Computed values

rev-vdW-DF2 gives AlB3N4 (Pmm2) (P = 1 GPa) an effective mass of electrons of 0.73 m_0. Buckingham (force field) gives rutile (titania) ((100) biaxial strain, ε = -2.4%) an E(ε) − E(0) of 11.70 meV atom⁻¹ and an average in-plane stress (tensile positive) of -7.819 GPa. optB88-vdW predicts that a nanosheet of SnPtS2Se2 (+2.4% in-plane biaxial strain) has a calculated Eg of 0.87 eV. PW91 predicts that Zr3WRu2Si3 (Amm2) ((001) biaxial strain, ε = +1.5%) has a DOS near EF (about ±0.2 eV) of 0.411 states/eV per atom. Measurements on In (I4/mmm) find a bulk modulus of 41.6 GPa (tetragonal, single crystal, 298 K, Reuss value from single-crystal elastic constants). PBE+D3 gives body-centered tetragonal indium metal an incompressibility of 39 GPa. In the lab, CdZnSe2 (alloy, F-43m) shows a band gap of 2.1 eV (experimental value quoted from Adachi's 2009 compilation). HSE06@PBE predicts that CdZnSe2 (P3m1) has a calculated Eg of 1.62 eV. DFT-PBEsol predicts that Li4AgF5 (C2/m) (remark: without LO-TO splitting) has a maximum zone-center phonon frequency (no LO-TO splitting) of 538 cm⁻¹. PET-OMat-S (machine-learned potential) predicts that Si3C2Sn (I-4m2) (at 5 GPa) has an atomic volume of 14.6 Å^3/atom. DFT-PBEsol gives AuTe2I (Pmma) (remark: doubtful) a DOS near EF (about ±0.2 eV) of 0.117 states/eV per atom. DFT-PBEsol predicts that FeCo2Ni (P-6m2) has a net magnetic moment μ of 1.59 μB/atom. revPBE+SOC gives hcp lanthanum metal (+3% (0001) biaxial strain, out-of-plane dimension fixed) a DOS near EF (about ±0.2 eV) of 1.822 states/eV per atom. EAM (force field) predicts that PtAg4 (Immm) has a lowest optical-branch frequency at the BZ center (negative for an imaginary mode) of 60.51 cm⁻¹. DFT-PBEsol gives Li2Sr (Fd-3m) an atomic volume of 31.3 Å^3/atom. As measured, C (Fd-3m) at ambient pressure has a volume of 5.67 Å³/atom (313 K, diffraction). DFT-PBE gives cubic diamond (carbon) (P = 2 GPa) an atomic volume of 5.7 Å^3/atom. PBE+D3(BJ) predicts that BiAlO3 (R3m) ((0001) biaxial strain, ε = +1.5%) has an effective mass of electrons of 0.32 m_0. DFT-PBEsol predicts that TaOSe (Pmn2_1) has a DOS near EF (about ±0.2 eV) of 0.570 states/eV per atom. EAM (force field) predicts that AgCu2Al (Imm2) (-2.4% uniaxial strain along [001], other dimensions held) has an E(ε) − E(0) of 3.437 meV atom⁻¹ and a σ (uniaxial, tension positive) of -3.122 GPa. DFT-PBEsol predicts that AgPd2AuIn2 (P3m1) (+1.6% biaxial strain in the (11-20) plane) has a DOS near EF (about ±0.2 eV) of 0.386 states/eV per atom, an E(ε) − E(0) of 4.470 meV atom⁻¹ and an average in-plane stress (tensile positive) of 2.536 GPa. MACE-MPA-0 (machine-learned potential) predicts that Sc3YN (Pm-3m) has an incompressibility of 63 GPa. DFT-PBE gives InGaAsBi (Pmm2) ((100) biaxial strain, ε = -1.2%) a cell parameter a of 4.451 Å, a b-axis lattice constant of 4.420 Å, a cell parameter along the c axis of 6.306 Å, a D_calc of 6.270 g/cm3, a mean nearest-neighbour (NN) spacing of 2.649 Å and a shortest center-to-vertex distance in the As coordination polyhedron of 2.585 Å. DFT-PBEsol predicts that Ga5ScN6 (P3m1) has a calculated lowest direct bandgap of 1.883 eV. DFT (r2SCAN) predicts that Sr6Co3NiO12 (P1) has a largest single-site spin moment (m_max) of 2.770 Bohr magnetons. PET-MAD-S 1.6 (machine-learned potential) gives CdHgS2 (P-4m2) an atomic volume of 25.8 Å^3/atom. Experimentally, ZnS (R3m) has a volume of 19.85 Å³/atom (15-layer polytype, diffraction). MACE-MPA-0+D3(BJ) (machine-learned potential) predicts that 15R-zinc(II) sulfide has an atomic volume of 19.5 Å^3/atom. mBJ gives Ba2ZrSnO6 (P4/mmm) ((001) biaxial strain, ε = +1.2%) an effective mass of electrons of 0.34 m_0. DFT-PBEsol predicts that HfZr2TiO8 (P-42m) (-0.75% strain applied along the [001] axis) has an atomic volume of 10.6 Å^3/atom. Experiment gives NiO (Fm-3m) an ordered moment of 1.8 μB (rock salt, for Ni, approximate). DFT (LDA) predicts that bunsenite (nickel monoxide) (remark: not the ground state) has a DOS near EF (about ±0.4 eV) of 1.159 states/eV per atom and a largest single-site spin moment (m_max) of 0.000 Bohr magnetons. PBE0@PBE predicts that GeSi2N4 (Imma) (+1.2% strain applied along the [100] axis) has a calculated lowest direct bandgap of 3.796 eV. revPBE predicts that Hf2Zr3NbN6 (P3m1) has a DOS near EF (about ±0.4 eV) of 0.281 states/eV per atom. DFT-PBEsol gives WMoO6 (P2_1) ((001) biaxial strain, ε = +2.4%) a longest O–neighbour distance in the first coordination sphere of 2.059 Å and an out-of-plane strain ε⊥ for the (001) orientation of -3.030 %. DFT-PBE gives SmNdMn4Ge4 (P4/mmm) a formation energy from the elements of -0.47 eV per atom. SevenNet-0 (machine-learned potential) predicts that Nb4Co7Ge6 (Im-3m) has a formation energy from the elements of -0.40 eV per atom.